Simulation summary

| crystal | symmetry | experimental value | functional | result |
|---|---|---|---|---|
| rock-salt BaTe | Fm-3m | volume = 42.62 Å³/atom (diffraction) | revPBE | volume 45.4 Å³/atom |
| BP | P-6m2, #187 | BP (F-43m): bulk modulus = 173 GPa | rev-vdW-DF2 | bulk modulus 70 GPa |
| LaIrSi<sub>3</sub> | I4mm, #107 | - | AM05 | density of states within about 0.2 eV of the Fermi level 0.322 states/eV per atom |
| Heusler TiRu<sub>2</sub>Al | - | - | r2SCAN | density of states within about 0.2 eV of the Fermi level 0.858 states/eV per atom; mean Fermi velocity 3.433 10⁵ m/s; Drude plasma energy (mean over directions) 4.818 eV; resistivity times mean free path, ρλ (mean over directions) 8.450 10⁻¹⁶ Ω m² |